Calculated properties

1. rhombohedral ScInSb2S6 in R3m, +3% biaxial strain in the (0001) plane: rVV10 (remark: without LO-TO splitting) highest-frequency Γ mode without LO–TO splitting 284 cm⁻¹
2. TbRu2B2 in I4/mmm: MACE-MPA-0 (machine-learned potential) (remark: without LO-TO splitting) highest-frequency Γ mode without LO–TO splitting 582 cm⁻¹
3. orthorhombic Ba2Mg2SiGe in Pmc21: DFT (r2SCAN) (remark: without LO-TO splitting) highest-frequency Γ mode without LO–TO splitting 257 cm⁻¹
4. trigonal RbNaZn2P2 in P-3m1: hybrid DFT (HSE06) (remark: without LO-TO splitting) highest-frequency Γ mode without LO–TO splitting 325 cm⁻¹
5. monoclinic MgPbSn2Te4 in P2/m, +4.5% biaxial strain in the (001) plane, other dimensions held: DFT-PBEsol (remark: without LO-TO splitting) highest-frequency Γ mode without LO–TO splitting 142 cm⁻¹
6. tetragonal Ti2Ag in I4/mmm, -1.5% uniaxial strain along [001], other dimensions held: EAM (force field) (remark: without LO-TO splitting) highest-frequency Γ mode without LO–TO splitting 251 cm⁻¹
7. cubic Sc6TaNbO2 in Fm-3m: DFT (r2SCAN) (remark: without LO-TO splitting) highest-frequency Γ mode without LO–TO splitting 407 cm⁻¹
8. Zr4CdAg in P4/mmm: DFT-PBEsol (remark: without LO-TO splitting) highest-frequency Γ mode without LO–TO splitting 188 cm⁻¹
9. monoclinic Ba4SiGeS4Se4 in Pm, +1.5% uniaxial strain along [010]: DFT (r2SCAN) (remark: without LO-TO splitting) highest-frequency Γ mode without LO–TO splitting 515 cm⁻¹
10. tetragonal CuAg in I41/amd: DFT-PBEsol (remark: without LO-TO splitting) highest-frequency Γ mode without LO–TO splitting 210 cm⁻¹
11. monoclinic Sn2Pb3Se6 in C2, on the lattice of Sn2Ge3Se6: PET-MAD-S 1.6 (machine-learned potential) (remark: without LO-TO splitting) highest-frequency Γ mode without LO–TO splitting 190 cm⁻¹
12. trigonal SnGe in P-3m1, at 2 GPa: vdW-DF3-opt1 (remark: without LO-TO splitting) highest-frequency Γ mode without LO–TO splitting 242 cm⁻¹
13. BaCuZnIn in R3m: hybrid DFT (HSE06) (remark: without LO-TO splitting) highest-frequency Γ mode without LO–TO splitting 163 cm⁻¹
14. rock-salt GaTe in Fm-3m, -1% uniaxial strain along [111]: PET-OMat-S (machine-learned potential) (remark: without LO-TO splitting) highest-frequency Γ mode without LO–TO splitting 74 cm⁻¹; vs measured: unstrained GaTe (C2/m): highest zone-centre phonon 284 cm⁻¹ (Raman scattering)
15. rhombohedral BaPtZn2 in R-3m: MACE-MPA-0 (machine-learned potential) (remark: without LO-TO splitting) highest-frequency Γ mode without LO–TO splitting 172 cm⁻¹
16. trigonal SrSbBiO6 in P312, -1.5% uniaxial strain along [11-20]: DFT (r2SCAN) (remark: without LO-TO splitting) highest-frequency Γ mode without LO–TO splitting 646 cm⁻¹
17. rhombohedral In2Al5P3Sb4 in R3m: DFT (r2SCAN) (remark: without LO-TO splitting) highest-frequency Γ mode without LO–TO splitting 440 cm⁻¹
18. trigonal SnGe2STe2 in P3m1, at 4 GPa: DFT-PBEsol (remark: without LO-TO splitting) highest-frequency Γ mode without LO–TO splitting 217 cm⁻¹
19. InCu2Sb in R-3m: hybrid DFT (HSE06) (remark: doubtful: it relaxed to a cell whose proportions differ from the given one's by over 8%; without LO-TO splitting) highest-frequency Γ mode without LO–TO splitting 148 cm⁻¹
20. tetragonal Sn3Si7 in I-4m2, +3% uniaxial strain along [110], other dimensions held: SevenNet-l3i5 (machine-learned potential) (remark: without LO-TO splitting) highest-frequency Γ mode without LO–TO splitting 415 cm⁻¹
21. monoclinic POFCl2 in P21/c, at 6 GPa: MACE-MPA-0+D3(BJ) (machine-learned potential) (remark: without LO-TO splitting) highest-frequency Γ mode without LO–TO splitting 1270 cm⁻¹
22. L21 ScCo2Sn, at 20 GPa: HISS (remark: doubtful; without LO-TO splitting) highest-frequency Γ mode without LO–TO splitting 324 cm⁻¹
23. trigonal SnInAsSe in P3m1: rev-vdW-DF2 (remark: without LO-TO splitting) highest-frequency Γ mode without LO–TO splitting 217 cm⁻¹
24. Y4HfZrN6 in C2/m, -2.4% biaxial strain in the (001) plane: PET-MAD-S 1.6 (machine-learned potential) (remark: without LO-TO splitting) highest-frequency Γ mode without LO–TO splitting 573 cm⁻¹
25. YZr2Au in P4mm: MACE-MPA-0 (machine-learned potential) (remark: without LO-TO splitting) highest-frequency Γ mode without LO–TO splitting 172 cm⁻¹
26. NiAs-type magnesium selenide: DFT-PBEsol (remark: without LO-TO splitting) highest-frequency Γ mode without LO–TO splitting 368 cm⁻¹
27. tetragonal RuRhNiAl3 in P4mm: SevenNet-l3i5 (machine-learned potential) (remark: without LO-TO splitting) highest-frequency Γ mode without LO–TO splitting 362 cm⁻¹
28. Cu3Au-type PtCu3, +1% uniaxial strain along [110]: DFT-PBEsol (remark: without LO-TO splitting) highest-frequency Γ mode without LO–TO splitting 240 cm⁻¹
29. cubic BaSrPdAg in F-43m: DFT-PBEsol (remark: without LO-TO splitting) highest-frequency Γ mode without LO–TO splitting 112 cm⁻¹
30. rhombohedral CuPtF6 in R-3, -1% uniaxial strain along [0001]: SevenNet-0 (machine-learned potential) (remark: without LO-TO splitting) highest-frequency Γ mode without LO–TO splitting 517 cm⁻¹
31. zinc-blende boron phosphide in F-43m, -1% uniaxial strain along [110]: BLYP (remark: without LO-TO splitting) highest-frequency Γ mode without LO–TO splitting 788 cm⁻¹; vs measured: unstrained BP (zinc blende, F-43m): highest zone-centre phonon 794 cm⁻¹ (300 K, Raman scattering)
32. tetragonal ZrCuAg2 in I4/mmm: hybrid DFT (HSE06) (remark: without LO-TO splitting) highest-frequency Γ mode without LO–TO splitting 198 cm⁻¹